{"formula": "In₃MgPt₂", "sg": "R3m, rhombohedral", "case": "Pd_{Pt} defect (next to 5 In and 3 Mg), substitution level 1/8", "xc": "SevenNet-0 (machine-learned potential)", "substitution energy [eV]": 0.32}
{"formula": "HfP", "sg": "Fm-3m", "case": "(001) surface, 7.9 Å film", "xc": "DFT-PBE", "mean distance to the nearest neighbour [Å]": 2.532, "distance between the film's outermost nuclei [Å]": 5.581, "shortest distance between two atoms [Å]": 2.429}
{"formula": "CrMoO₁₂W₂", "sg": "Imm2, orthorhombic", "xc": "DFT-r2SCAN", "remark": "doubtful", "hole mass (harmonic mean over directions) [m_e]": 0.836}
{"formula": "ThRhSi3", "sg": "I4mm", "case": "(100) surface, 6.4 Å film", "xc": "DFT-r2SCAN", "surface energy [J/m²]": 1.35}
{"formula": "HfOs", "sg": "R-3m", "case": "Zr substituting for Hf, under +2% of biaxial strain in the (111) plane, 1 in 16", "xc": "DFT-PBE", "density of states within about 0.4 eV of the Fermi level [states/eV per atom]": 0.167}
{"formula": "BrCrO", "sg": "Pmmn, orthorhombic", "case": "neutral v_{O} defect, 24-atom supercell", "xc": "DFT (LDA)", "net spin moment of the cell [μB]": 24, "largest spin moment on one atom [μB]": 3.106}
{"formula": "CsCl-type OsTi", "case": "(110) surface, 8.7 Å slab", "xc": "DFT-PBEsol", "work function [eV]": 4.78}
{"formula": "C₃NTi₄", "sg": "R3̄m, rhombohedral", "case": "(112̄0) surface, 7.6 Å slab", "xc": "DFT-r2SCAN", "remark": "doubtful: it includes the strain energy of another functional's geometry", "surface energy [J/m²]": 3.70}
{"formula": "α-quartz SiO2", "sg": "P3121", "case": "(0001) surface, 9.1 Å film", "xc": "DFT-PBE", "electron affinity [eV]": 4.35, "expt.": "SiO2 (amorphous): electron affinity 0.9 eV (300 K, approximate)"}
{"formula": "ordered In₀.₅Ga₀.₅N", "sg": "I4̄2d, tetragonal", "case": "(110) surface, 6.8 Å slab", "xc": "HSE06@PBE", "ionization potential [eV]": 6.21}
{"formula": "CdF₃Rb", "sg": "Pm3̄m, cubic", "xc": "RPBE", "shear modulus (Hill average) [GPa]": 18.36, "Young's modulus (Hill average) [GPa]": 48.71, "elastic constant C11 [GPa]": 88.91, "elastic constant C12 [GPa]": 25.72, "elastic constant C44 [GPa]": 12.56, "Poisson's ratio (Hill average)": 0.327, "expt.": "shear modulus 25.7 GPa (cubic perovskite, 298 K, Hill average of single-crystal elastic constants, ultrasonic pulse), C11 109.6 GPa, C12 37.3 GPa, C44 20.4 GPa, Poisson's ratio 0.316 (perovskite (cubic), 298 K, Hill average from single-crystal constants, ultrasonic pulse)"}
{"formula": "IrCoCu2Al4", "sg": "Cmm2", "xc": "DFT (LDA)", "density of states within about 0.4 eV of the Fermi level [states/eV per atom]": 0.104}
{"formula": "GeN₂OSi", "sg": "Cm, monoclinic", "case": "F_{O} defect (next to 2 Ge), substitution level 1/6", "xc": "WC", "remark": "doubtful", "net spin moment of the cell [μB]": 0.926}
{"formula": "SrPbHf2O6", "sg": "I-42m", "xc": "MACE-MPA-0 (machine-learned potential)", "volume [Å³ per atom]": 14.1}
{"formula": "Nb", "sg": "I4/mmm, tetragonal", "case": "Zr_{Nb} defect, 1-in-32 doping, with +1.5% equibiaxial strain parallel to (001)", "xc": "r²SCAN+SOC", "remark": "doubtful", "density of states within about 0.4 eV of the Fermi level [states/eV per atom]": 1.316}
{"formula": "O₄RuV", "sg": "Cmmm, orthorhombic", "xc": "DFT-PBE", "density of states within about 0.2 eV of the Fermi level [states/eV per atom]": 0.574}
{"formula": "MgCdZn2S4", "sg": "R3m", "xc": "PBE+D3", "calculated widest gap near the Fermi level [eV]": 1.613, "calculated gap between filled and empty levels [eV]": 1.613}
{"formula": "Li3Mo2AlO6", "sg": "C2/m", "xc": "DFT (LDA)", "calculated band gap [eV]": 0.00}
{"formula": "MoP4", "sg": "C2/c", "case": "(010) surface, 11.1 Å film", "xc": "DFT-PBEsol", "surface energy [J/m²]": 2.22}
{"formula": "ordered GeS₀.₅Se₀.₅", "case": "neutral v_{Se} defect in a sheet, 32-atom supercell", "xc": "DFT (LDA)", "electron affinity [eV]": 3.83}
{"formula": "LuO₈ScTa₂", "sg": "P2, monoclinic", "xc": "PBE0", "calculated widest gap near the Fermi level [eV]": 6.587, "calculated gap between filled and empty levels [eV]": 6.587}
{"formula": "CoNiRu₂", "sg": "Pmmm, orthorhombic", "xc": "DFT-PBE", "remark": "doubtful", "net magnetic moment [μB per atom]": 0.30}
{"formula": "rock-salt SrS", "sg": "Fm-3m", "xc": "RPBE", "remark": "doubtful: it includes the strain energy of another functional's geometry", "formation energy [eV per atom]": -2.06, "expt.": "formation enthalpy -468.6 kJ/mol"}
{"formula": "rock salt FNa", "sg": "Fm3̄m, cubic", "case": "(001) surface, 6.8 Å slab", "xc": "HSE06@PBE", "ionization potential [eV]": 8.63}